First-principles data

When IrCuAl (C2/m) is calculated with r²SCAN, the shortest Ir nearest-neighbour distance is 2.506 angstrom and the longest Ir–neighbour distance in the first coordination sphere is 3.015 angstrom.
When Mg2InGaO5 (P63/mmc) is calculated with SevenNet-l3i5 (machine-learned potential) (remark: without LO-TO splitting), the highest optical phonon frequency at Γ is 630 cm^-1.
When Si2AlMo2N5 (R3m) is calculated with PET-OMat-S (machine-learned potential) (remark: without LO-TO splitting), the highest optical phonon frequency at Γ is 810 cm^-1.
We ran MS2 on ordered GaP0.4As0.6 (I-4m2) and found that its calculated band gap is 1.55 eV. Experimentally, GaP0.4As0.6 (alloy, F-43m) has a band gap of 1.91 eV (300 K).
When ScInN2 (R-3m) is calculated with GW (G0W0 from PBE), the calculated band gap is 2.95 eV.
We ran GGA-PBE on TiNbN2 (P4/mmm) and found that its density of states within about 0.2 eV of the Fermi energy is 0.485 states/eV per atom, its mean Fermi speed is 7.389 10⁵ m/s and its energy relative to the P2/m phase is 13.47 meV/atom.
When Ta2NbVO10 (Pm) (-2.4% biaxial strain in the (001) plane, other dimensions held) is calculated with r²SCAN, the calculated band gap is 1.80 eV.
We ran GGA-PBEsol on ScBi2FeO6 (R3) (+1% biaxial strain in the (0001) plane) (remark: doubtful) and found that its electron band mass is 3.66 mₑ.
When BaSrTi2O6 (Pm) is calculated with HSEsol, the calculated band gap is 3.54 eV. In experiments on Ba0.5Sr0.5TiO3 (alloy, Pm-3m), the optical gap is 3.96 eV (film).
We ran PBE+D3 on GaAl2N3 (P3m1) (+3% [0001] uniaxial strain) and found that its electron band mass is 0.24 mₑ.
We ran r²SCAN on ordered SnS0.5Se0.5 (P4/nmm) and found that its formation energy per atom is -0.41 eV per atom.
We ran PBE+D3(BJ) on Sn5ZnO6 (Pmm2) (+2% strain along the [010] axis, no transverse cell relaxation) and found that its direction-averaged hole mass mh (harmonic mean) is 1.020 mₑ, its strain-induced change in total energy is 1.662 meV/atom and its uniaxial stress (+ tensile, − compressive) is 1.697 GPa.